Simulation summary

We ran GW (G0W0 from PBE) on 3R-molybdenum diselenide and found that its calculated band gap is 1.04 eV. In experiments on MoSe2 (R3m), the optical gap is 1.54 eV (nanostructure, 1 layer, photoluminescence).
When silicon-II is calculated with PBEsol, the volume per atom is 15.0 Å^3/atom. Measurements on Si (Fd-3m) find a volume of 20.02 Å³/atom (298 K, diffraction).